Relaxed structures from a DFT study of interstitial Ti in HfZrO4 (Cmmm)

They can include metastable forms and reference structures, such as a clean host or a free molecule. Learned potentials proposed many of the starting structures, and made any amorphous part.

A periodic cell (Hf12O48TiZr12, charge +1, atomic moments summing to 0.9 μB), relaxed in r2SCAN:
73
Lattice="6.855 -6.8707 0 -6.855 -6.8707 0 0 0 -9.7154" pbc="T T T"
O 0.109 -12.377 -8.097
Zr 0.078 -10.264 -8.108
O -3.411 -8.999 -8.127
O 3.466 -9.001 -8.092
O -0.005 -8.162 -8.093
Zr -3.455 -6.897 -8.125
Zr 3.385 -6.9 -8.107
O 0.061 -5.521 -8.128
O -3.458 -4.772 -8.128
O 3.354 -4.786 -8.097
Zr 0.057 -3.395 -8.124
O 0.013 -1.294 -8.126
O -1.373 -10.344 -6.603
O 4.833 -6.815 -6.602
Hf -6.804 -6.86 -6.507
O -4.75 -6.908 -6.466
O -2.094 -6.792 -6.527
Hf -0.048 -6.786 -6.514
Hf -3.349 -3.506 -6.512
O -1.302 -3.503 -6.528
O 1.354 -3.384 -6.467
Hf 3.408 -3.433 -6.507
O 1.376 -10.104 -6.347
O 2.082 -7.061 -6.347
O -0.032 -12.423 -4.87
Zr -0.265 -10.339 -4.871
O -3.338 -8.993 -4.87
O 3.746 -9.024 -4.871
Ti 1.73 -8.581 -4.869
O -0.286 -8.138 -4.869
Zr -3.38 -6.89 -4.87
Zr 3.725 -6.823 -4.87
O 0.047 -5.515 -4.871
O -3.443 -4.777 -4.87
O 3.491 -4.74 -4.871
Zr -0.015 -3.402 -4.87
O -0.057 -1.299 -4.871
O 1.378 -10.102 -3.394
O 2.083 -7.056 -3.393
O -4.75 -6.909 -3.273
O 1.354 -3.385 -3.274
Hf -6.804 -6.859 -3.234
O -2.094 -6.789 -3.213
Hf -0.047 -6.785 -3.228
Hf -3.347 -3.507 -3.226
O -1.301 -3.5 -3.213
Hf 3.408 -3.433 -3.234
O -1.374 -10.349 -3.139
O 4.832 -6.819 -3.138
O 0.106 -12.377 -1.643
Zr 0.074 -10.263 -1.634
O -3.409 -8.999 -1.614
O 3.464 -9.001 -1.648
O -0.006 -8.162 -1.649
Zr -3.453 -6.898 -1.617
Zr 3.382 -6.899 -1.633
O 0.062 -5.52 -1.611
O -3.456 -4.772 -1.612
O 3.351 -4.786 -1.643
Zr 0.059 -3.395 -1.615
O 0.015 -1.293 -1.613
Hf -0.018 -13.688 -0.012
Hf -3.378 -10.345 -0.013
O -1.285 -10.316 -0.012
O 1.393 -10.238 -0.014
O -4.786 -6.884 -0.013
O -2.087 -6.86 -0.012
Hf -0.017 -6.862 -0.013
O 2.065 -6.925 -0.011
O 4.744 -6.846 -0.014
Hf -3.38 -3.43 -0.011
O -1.31 -3.433 -0.013
O 1.39 -3.409 -0.012
